Simulation summary

We ran LDA on Ca₃SiGe₅ in R3, no. 146 (-2.4% biaxial strain in the (0001) plane, other dimensions held) and found that its density of states N(E) averaged over approximately EF ± 0.2 eV is 0.109 states/eV per atom.
When CdMnSe2 in Pm (+1% biaxial strain in the (100) plane) is calculated with r²SCAN, the V/N is 27.3 A^3/atom.
When TiO2 in Pca21 (at 10 GPa) is calculated with Buckingham (force field) (remark: doubtful: this method may have relaxed the cell to another structure than the given one), the V/N is 9.0 A^3/atom. In the lab, TiO2 (P42/mnm) at ambient pressure shows a volume of 10.41 Å³/atom (diffraction).
When ZrSe in P6₃/mmc, no. 194 is calculated with MACE-MPA-0 (machine-learned potential), the formation enthalpy is -1.28 eV atom⁻¹.
When Co₂Zr in Fd3̄m, no. 227 is calculated with vdW-DF, the density of states N(E) averaged over approximately EF ± 0.2 eV is 1.205 states/eV per atom.
When Ti2SeS in Imm2 is calculated with GGA-PBE, the maximum first-shell bond length around titanium is 2.563 angstrom.
When ZrHfS₄ in P3̄m1, no. 164 is calculated with PBE+D3(BJ), the V/N is 21.7 A^3/atom.
When SiAl in Cmmm, no. 65 is calculated with PET-OMAD-S (machine-learned potential), the formation enthalpy is 0.19 eV atom⁻¹.
We ran GGA-PBE on YKS₂ in R3̄m, no. 166 and found that its lattice constant a is 4.051 angstrom, its cell length c is 22.09 angstrom, its crystallographic density Dx is 3.047 g/cc, its ⟨dNN⟩ is 2.880 angstrom, its shortest K–X distance (X in the first shell) is 3.210 angstrom and its maximum first-shell bond length around potassium is 3.210 angstrom. When YKS2 (R-3m) is measured, a = 4.022 Å (X-ray diffraction).
We ran PBE+U on FeCr₃Mg₂O₈ in C2/m, no. 12 and found that its formation enthalpy is -2.50 eV atom⁻¹.
We ran r²SCAN on Zn₂SnMgO₄ in C2/m, no. 12 (at 4 GPa) and found that its maximum first-shell bond length around magnesium is 2.129 angstrom and its relative volume change is -3.558 %.
When WSTe in Pm is calculated with LDA, the density of states N(E) averaged over approximately EF ± 0.4 eV is 0.278 states/eV per atom.
When ZrCdCSe in P3m1, no. 156 (-1% uniaxial strain along [0001]) is calculated with SevenNet-l3i5 (machine-learned potential), the lowest optical phonon frequency at Γ (imaginary shown as negative) is 69.21 cm-1.
We ran mBJ on SnHfSr₂O₆ in Fm3̄m, no. 225 and found that its conduction-band effective mass is 0.41 mₑ.
When Cd₂SeTe in P3m1, no. 156 (-0.8% biaxial strain in the (0001) plane) is calculated with GGA-PBEsol, the V/N is 30.6 A^3/atom.
When BiY₂O₂ in I4/mmm, no. 139 (+1.5% biaxial strain in the (001) plane) is calculated with PET-OMAD-S (machine-learned potential), the lowest optical phonon frequency at Γ (imaginary shown as negative) is 57.00 cm-1.
We ran GGA-PBEsol on Ni₅PtFe₂ in P4/mmm, no. 123 and found that its V/N is 11.3 A^3/atom.
When Hg4SeTe3 in R3m (-4.5% biaxial strain in the (0001) plane) is calculated with HSE06, the calculated VBM–CBM gap is 0.00 eV.
When cubic VPbO₃ (at 12 GPa) is calculated with GGA-PBE, the density of states N(E) averaged over approximately EF ± 0.2 eV is 0.349 states/eV per atom and the DOS spin polarization near EF is 17.23 %.
We ran HSE06@PBE on WSSe in P3m1, no. 156 and found that its calculated VBM–CBM gap is 1.03 eV. Experiment gives WSSe (P3m1) an optical gap of 1.84 eV (film, 1 layer, photoluminescence band centre).
When RuNi3Ge2Si2 in Pm is calculated with GGA-PBE, the formation enthalpy is -0.38 eV atom⁻¹.
We ran GGA-PBEsol on NiCoSi₄ in P4/mmm, no. 123 (-2% biaxial strain in the (001) plane) and found that its lattice constant a is 3.693 angstrom, its cell length c is 5.470 angstrom, its crystallographic density Dx is 5.119 g/cc, its ⟨dNN⟩ is 2.288 angstrom, its shortest Co–X distance (X in the first shell) is 2.283 angstrom and its maximum first-shell bond length around cobalt is 2.283 angstrom.
We ran GGA-PBE on Ta3NbO10 in Pm (remark: doubtful: the differences between the cells may be largely numerical noise or rounding) and found that its hole effective mass (harmonic mean over directions) is 2.142 mₑ.
When LiScNi2O4 in P4/nmm is calculated with PBE+U, the net magnetization is 0.00 μ_B/atom.
When face-centered cubic Zr is calculated with SCAN, the calculated VBM–CBM gap is 0.00 eV. As measured, Zr (P63/mmc) has a band gap of 0 eV (a metal, no gap).
We ran SCAN on Ba2HfZrO6 in P4/mmm (remark: doubtful: it includes the strain energy of another functional's geometry) and found that its formation enthalpy is -3.70 eV atom⁻¹.
When CdHg3S3Te in Pmm2 is calculated with AM05, the density of states N(E) averaged over approximately EF ± 0.2 eV is 0.402 states/eV per atom.
When Ru₂SrBaO₆ in P4/mmm, no. 123 is calculated with GGA-PBEsol, the density of states N(E) averaged over approximately EF ± 0.2 eV is 0.515 states/eV per atom, the DOS spin polarization near EF is 4.00 % and the maximum site-projected spin moment is 0.969 μ_B.
We ran GGA-PBE on LuF₃ in P3̄m1, no. 164 (+2.4% biaxial strain in the (0001) plane) and found that its mean electronic dielectric constant ε∞ is 2.337, its long-wavelength refractive index n∞ averaged over polarisation directions is 1.529 and its Δn (ne − no) is -0.013. As measured, unstrained LuF3 (Pnma) has an electronic permittivity of 2.453 (along c, 295 K, polarized infrared reflectance) and a refractive index of 1.525 (at 589 nm, only one index listed).
We ran GGA-PBEsol on HfVCN in P4/mmm, no. 123 (remark: without LO-TO splitting) and found that its highest Γ-point phonon frequency is 650 cm-1.
We ran GGA-PBE on RuTi₂TaSi₄ in Pmmm, no. 47 and found that its formation enthalpy is -0.40 eV atom⁻¹.
We ran LAK on ScPb2TaO6 in P4/mmm (remark: doubtful: it includes the strain energy of another functional's geometry) and found that its formation enthalpy is -2.68 eV atom⁻¹.